Computed values

hybrid DFT (HSE06) gives ordered Mg$_{0.25}$Cd$_{0.5}$Hg$_{0.25}$S (space group I$\bar{4}$2m, #121) (+0.8% axial strain in the [100] direction) a theoretical band-gap energy of 2.21 eV.
DFT (r2SCAN) gives LiHf$_{3}$O$_{6}$ (space group Cm, #8) a theoretical band-gap energy of 0.00 eV.
hybrid DFT (HSE06) gives Ti$_{4}$CuNi (space group P4/mmm, #123) (under 2 GPa pressure) a theoretical band-gap energy of 0.00 eV.
HISS predicts that Gd$_{4}$PtHg$_{2}$Ga (space group Pmmm, #47) (uniaxial [010] strain of -2.25%, laterally clamped) has a theoretical band-gap energy of 0.00 eV.
DFT (r2SCAN) predicts that a 2D sheet of gadolinium(III) iodide has a theoretical band-gap energy of 1.88 eV.
DFT (r2SCAN) predicts that ordered Hg$_{0.375}$Mg$_{0.625}$S$_{0.875}$Se$_{0.125}$ (space group P3m1, #156) (-1% (0001) biaxial strain) has a theoretical band-gap energy of 0.93 eV.
hybrid DFT (HSE06) gives RaCd$_{2}$P$_{2}$ (space group P$\bar{3}$m1, #164) a theoretical band-gap energy of 1.21 eV.
DFT (r2SCAN) gives InGa4AlN6 (space group P3) (-0.5% uniaxial strain along [0001]) a theoretical band-gap energy of 2.22 eV.
DFT-PBEsol predicts that CsInMo$_{2}$O$_{8}$ (space group P$\bar{3}$m1, #164) has a theoretical band-gap energy of 4.16 eV.
DD-RSH-CAM gives orthorhombic germanium monoselenide (-1.5% axial strain in the [010] direction) a theoretical band-gap energy of 1.21 eV. When unstrained GeSe (Pnma) is measured, the band gap is 1.0 eV (single crystal, optical absorption).
r2SCAN+D3(BJ) predicts that MgCdPt3Si (space group R3m) has a theoretical band-gap energy of 0.00 eV.
DFT (r2SCAN) gives PdPt$_{3}$Si$_{4}$ (space group P$\bar{1}$, #2) (uniaxial [100] strain of -4.5%, laterally clamped) a theoretical band-gap energy of 0.00 eV.
PBEsol+SOC gives BeMnS$_{2}$ (space group I$\bar{4}$2d, #122) (under 4.5 GPa pressure) a theoretical band-gap energy of 1.66 eV.
DFT (LDA) gives ordered TlAlSe$_{1.5}$S$_{0.5}$ (space group Pm, #6) a theoretical band-gap energy of 1.53 eV.
TPSSh gives BTe$_{3}$O$_{3}$F$_{15}$ (space group P6$_{3}$/m, #176) (+3% biaxial strain in (0001), no Poisson relaxation) a theoretical band-gap energy of 5.77 eV.
hybrid DFT (HSE06) gives Ti (space group P6/mmm) (+1.2% shear strain between [11-20] and [1-100]) a theoretical band-gap energy of 0.00 eV. Experiment gives unstrained Ti (P63/mmc) a band gap of 0 eV (a metal, no gap).
DFT (LDA) predicts that PbHfS3 (space group R3c) has a theoretical band-gap energy of 1.07 eV.
hybrid DFT (HSE06) predicts that antifluorite Mg2Ge (space group Fm-3m) (+2% uniaxial strain along [001], other dimensions held) has a theoretical band-gap energy of 0.48 eV. Experiment gives unstrained Mg2Ge (CaF2 type, Fm-3m) a band gap of 0.57 eV (indirect, optical).
hybrid DFT (HSE06) gives SrPt$_{2}$SnGe (space group P4/nmm, #129) a theoretical band-gap energy of 0.00 eV.
DFT (r2SCAN) predicts that sodium lanthanum titanate (space group P4/mmm, #123) (same cell size and shape as NaLaSn$_{2}$O$_{6}$) has a theoretical band-gap energy of 2.06 eV.
optB88-vdW gives V$_{5}$Te$_{4}$ (space group I4/m, #87) a theoretical band-gap energy of 0.00 eV.
DFT-PBEsol gives CoAgAu5 (space group R3m) (spins alternating (11-20) planes) a theoretical band-gap energy of 0.00 eV.
HSE06+D3 predicts that C6Br6 (space group P21/c) (-0.75% biaxial strain in the (100) plane) has a theoretical band-gap energy of 3.60 eV.
HSE03 gives FeAu$_{2}$In (space group Pmmm, #47) a theoretical band-gap energy of 0.00 eV.